Computed values

PBEsol gives trigonal Cs₄Sn₃PbSb₄ in P3m1, no. 156 ((10-10)-plane biaxial strain: -0.8%) (remark: without LO-TO splitting) an ω_max(Γ) of 158 cm⁻¹. r²SCAN+D4 gives cubic MgZn₃Se₄ in P-43m, no. 215 (fixed MgZn₃S₄ cell) (remark: without LO-TO splitting) an ω_max(Γ) of 381 cm⁻¹. PET-OMat-S (machine-learned potential) predicts that CdPb3Te4 in Pmm2 (on the lattice of CdHg3Te4) (remark: without LO-TO splitting) has an ω_max(Γ) of 165 cm⁻¹. PBEsol predicts that tetragonal V₈Pt in I4/mmm, no. 139 (remark: without LO-TO splitting) has an ω_max(Γ) of 344 cm⁻¹. PBEsol predicts that BeZn4SeTe4 in Imm2 (-1.5% biaxial strain in the (001) plane) (remark: without LO-TO splitting) has an ω_max(Γ) of 458 cm⁻¹. PBEsol predicts that hexagonal Ba₂Zn₂SiPb in P-6m2, no. 187 (shear strain of +0.75% between the [1-100] and [11-20] directions) (remark: without LO-TO splitting) has an ω_max(Γ) of 222 cm⁻¹. MACE-MPA-0 (machine-learned potential) gives tetragonal Sr₂CuAuO₄ in P4/mmm, no. 123 (remark: without LO-TO splitting) an ω_max(Γ) of 606 cm⁻¹. HSE06 gives MoSi2 in P4/mmm (on the lattice of FeSi2) (remark: without LO-TO splitting) an ω_max(Γ) of 722 cm⁻¹. Experiment gives unstrained MoSi2 (I4/mmm) a highest zone-centre phonon of 440 cm⁻¹ (Raman scattering).